WHf₆O₆N₆ (R3̄)
functional: HSE06
calculated direct band gap: 2.97 eV

La4ScGaAl2O12 (R-3)
functional: HSE06
calculated E_gap with SO coupling: 5.90 eV

Sr2ZrTi(BO3)4 (P-1), gap: HSE06, wavelength: 589, thickness: 500
functional: r2SCAN with independent particles and HSE06's gap, where absorption reaches 1 per μm
optical absorption edge taken at α = 1 μm⁻¹: 5.05 eV

InLiO₂ (Pna2₁)
functional: r²SCAN
calculated bandgap energy: 2.19 eV
lab value: InLiO2 (I41/amd): optical gap 4.0 eV (from a Tauc plot, at an unstated temperature, by diffuse reflectance, on a powder)